Simulation summary

| Formula | Symmetry | Case | measured | Functional | Calculated bandgap energy [eV] |
|---|---|---|---|---|---|
| PtPdSe4 (platinum palladium selenide) | P2_1/c, No. 14 | - | - | SCAN | 0.29 |
| In1 Sb1 Se3 | R3m, No. 160 | at 4 GPa | In1 Sb1 Se3 (α, orthorhombic) at ambient pressure: band gap = 1.1 eV | PBEsol | 0.00 |
| GaSb (gallium antimonide) | Immm, No. 71 | - | GaSb (zinc blende, F-43m): band gap = 0.72 eV (300 K, optical absorption) | HSE06+D3(BJ) | 0.00 |
| ordered Ga0.5Al0.5Bi | Pmc2_1, No. 26 | on the lattice of GaAlSb2 | - | r²SCAN | 0.00 |
| Hf1 S3 Se3 W2 | - | isolated sheet, +0.5% biaxial strain in its plane | - | HSE06@PBE | 0.76 |
| Ag-Cu-Al compound Ag2Cu2Al | R3m, No. 160 | +3.6% uniaxial strain along [0001] | - | PBEsol | 0.00 |
| Nb3ReS4Se4 | P3m1 | -1% biaxial strain in the (0001) plane | - | r2SCAN+D3(BJ) | 0.00 |
| VSnS4 (vanadium tin sulfide) | P3m1, No. 156 | spins alternating (10-10) planes | - | LDA | 0.00 |
| Li5HfP3 (lithium hafnium phosphide) | C2/c, No. 15 | - | - | PBE0@PBE | 2.38 |
| CuInSe2 | - | sheet | - | HSEsol | 2.05 |
| ordered Si0.5Sn0.5 | I-4m2, No. 119 | - | - | vdW-DF-cx | 0.00 |
| HAlO2 | - | sheet | - | PBE | 4.27 |